Calculated properties

PBEsol+SOC run on Ni5Sn in No. 65, (100) face, film thickness 3.7 Å (remark: doubtful) finished: net magnetic moment = 0.3 μB/atom
DFT (r2SCAN) run on Sc4BiAsSe2 in P2/m, P substituting for Se (site 2 of 2), 1 in 8 finished: lattice constant a = 6.841 Å, lattice constant b = 3.940 Å, lattice constant c = 6.909 Å, mean distance from the doped site to its 6 nearest neighbours = 2.608 Å, change in volume per atom = -0.552 %
DFT (PBEsol) run on Ba2Zn2PAsO in Cm, (010) surface, 6.1 Å film finished: electron affinity = 3.1 eV
SCAN+rVV10 run on double perovskite Sr2InSbO6 finished: calculated widest gap near the Fermi level = 2.502 eV, calculated gap between filled and empty levels = 2.502 eV; vs expt.: band gap = 4.2 eV (powder, diffuse reflectance)
PET-MAD-S 1.6 (machine-learned potential) run on Ta4CN3 in No. 187, (11-20) face, film thickness 7.4 Å finished: surface energy = 3.4 J/m2
PET-OMat-S (machine-learned potential) run on BaSr2In3 in No. 123 (remark: doubtful: it relaxed to a cell whose proportions differ from the given one's by over 8%) finished: formation energy = -0.4 eV/atom
hybrid DFT (HSE06) run on HfCu2Ni in Pmn21 finished: density of states within about 0.4 eV of the Fermi level = 0.360 states/eV per atom
DFT (PBEsol) run on dolomite-type BaB2SnO6, niobium at the tin position (NbSn), sublattice concentration 1/4 finished: net spin moment of the cell = 0.998 μB, largest spin moment on one atom = 0.672 μB
r2SCAN+D3(BJ)-ATM run on Ca3Al2O6 in I4/mmm, P substituting for O (next to 1 Al), 1 in 30 finished: calculated widest gap near the Fermi level = 2.876 eV, calculated gap between filled and empty levels = 0.000 eV
HSEsol run on Ba2ScBiO6 in No. 148, neutral lithium in an interstitial position (Li(i)), 30-atom supercell (remark: doubtful) finished: calculated widest gap near the Fermi level = 1.976 eV, net spin moment of the cell = 1 μB
DFT (PBEsol) run on InAl2BAs4 in No. 160, neutral missing boron atom (VB), 32-atom supercell, referenced to the pure elements finished: formation energy = -1.0 eV
DFT (r2SCAN) run on TiNb2 in I4/mmm, Zr substituting for Ti, 1 in 9 finished: lattice constant a = 3.321 Å, lattice constant c = 9.758 Å, mean distance from the doped site to its 14 nearest neighbours = 3.114 Å, change in volume per atom = 1.339 %